Calculated properties

In the lab, SiC (3C, F-43m) shows a smallest direct gap of 6.0 eV (298 K).
Task: estimate the PBE0 result for SiC in P3m1.
Answer: calculated smallest direct gap 4.674 eV

Task: estimate the r²SCAN result for Cs2InSbBr6 in Fm-3m.
Answer: calculated smallest direct gap 0.264 eV

Task: estimate the GGA-PBE result for orthorhombic tantalum niobium nitride TaNbN₂ in Imm2, #44 (remark: without LO-TO splitting).
Answer: highest zone-center phonon 581 cm⁻¹

Task: estimate the PBE+SOC result for monoclinic hafnium titanium nitride HfTi₂N₃ in P2/m, #10.
Answer: volume 10.4 Å³ per atom

Q: What does PET-OMat-S (machine-learned potential) give for Y2AlSi2 in Immm (+0.75% biaxial strain in the (001) plane)?
A: The energy relative to the unstrained cell is 1.161 meV/atom and the mean in-plane stress, positive in tension is 1.245 GPa.

Measurements on unstrained SiO2 (P3221) find a volume of 12.56 Å³/atom (298 K, diffraction).
Task: estimate the GGA-PBEsol result for α-quartz SiO2 in P3121 (+1.5% biaxial strain in the (0001) plane).
Answer: volume 13.3 Å³ per atom

In experiments on unstrained BaTiO3 (P4mm), the smallest direct gap is 3.05 eV (298 K, optical absorption).
Q: What does HSE give for tetragonal barium metatitanate (in the unit cell of PbTiO₃)?
A: The calculated smallest direct gap is 3.903 eV.

Task: estimate the PBE+D3(BJ) result for monoclinic tantalum platinum sulfide TaPtS₄ in P2/m, #10.
Answer: density of states within about 0.2 eV of the Fermi level 0.559 states/eV per atom

Q: What does DFT-LDA give for rhombohedral Sn₂GeSi in R3m, #160 (-3% strain along the [0001] axis, no transverse cell relaxation) (remark: doubtful)?
A: The mean Fermi velocity is 4.354 10⁵ m/s and the energy relative to the unstrained cell is 9.763 meV/atom.

Q: What does PET-OMat-S+D3(BJ) (machine-learned potential) give for rhombohedral TaLi₂SbO₆ in R3, #146?
A: The lowest optical phonon at the zone centre (negative if imaginary) is 161.5 cm⁻¹.

Task: estimate the GGA-PBE result for orthorhombic zirconium tantalum germanide ZrTaGe₂ in Pmm2, #25 (at 5 gigapascals).
Answer: density of states within about 0.2 eV of the Fermi level 0.460 states/eV per atom

Q: What does HSE06@PBE give for rhombohedral NbTaLiKO₆ in R3, #146?
A: The calculated band gap is 4.41 eV.

Task: estimate the GGA-PBEsol result for tetragonal lithium bismuth arsenide Li₆BiAs in P4/mmm, #123.
Answer: volume 16.4 Å³ per atom

Q: What does rigid-ion Morse (force field) give for rhombohedral ZrMn₂GeO₆ in R3, #146?
A: The shear modulus (Hill average) is 96.77 GPa, the Young's modulus (Hill average) is 248.9 GPa, the elastic constant C11 is 331.3 GPa, the elastic constant C12 is 125.1 GPa, the elastic constant C13 is 136.2 GPa and the elastic constant C33 is 291.2 GPa.

Q: What does GGA-PBEsol give for cubic niobium(III) nitride (at 3 gigapascals)?
A: The density of states within about 0.2 eV of the Fermi level is 0.467 states/eV per atom.

Task: estimate the GGA-PBE result for monoclinic B₈N₇P in Cm, #8 (uniaxial [100] strain of +0.8%).
Answer: longest distance from B to its first shell of neighbours 1.842 Å and mean transverse strain -0.083 %

Task: estimate the WC result for hexagonal iron monoarsenide in P6₃/mmc, #194 (in the unit cell of FeSb).
Answer: magnetic moment 1.00 μB per atom

Q: What does DFT-LDA give for hexagonal VTl₂CS in P-6m2, #187 (ferromagnetic configuration) (remark: doubtful)?
A: The largest spin moment on one atom is 0.000 μB.

Q: What does GGA-PBE give for LaLuAl2O6 in I-42m (+2% uniaxial strain along [110])?
A: The energy relative to the unstrained cell is 2.887 meV/atom and the uniaxial stress, positive in tension is 4.251 GPa.

Q: What does GGA-PBEsol give for trigonal Nb₃Ta₃C₂As₄ in P-3m1, #164?
A: The density of states within about 0.4 eV of the Fermi level is 0.698 states/eV per atom.

Q: What does SevenNet-0 (machine-learned potential) give for In4GaAs2Bi3 in I-4m2 (on the lattice of In4GaAs2Sb3)?
A: The lowest optical phonon at the zone centre (negative if imaginary) is 20.65 cm⁻¹.

Q: What does GFN1-xTB (tight binding) give for monoclinic Si₂GeSn in Cm, #8 (uniaxial [100] strain of -3.6%)?
A: The energy relative to the unstrained cell is -0.547 meV/atom and the uniaxial stress, positive in tension is -1.861 GPa.

Measurements on FeAl (Pm-3m) find a volume of 12.32 Å³/atom (diffraction).
Task: estimate the MACE-MPA-0 (machine-learned potential) result for cubic iron monoaluminide in Pm-3m, #221.
Answer: volume 11.7 Å³ per atom

Q: What does rev-vdW-DF2 give for trigonal niobium tungsten molybdenum sulfide NbW₂MoS₈ in P3m1, #156 (at 2 gigapascals) (remark: doubtful)?
A: The density of states within about 0.4 eV of the Fermi level is 0.184 states/eV per atom.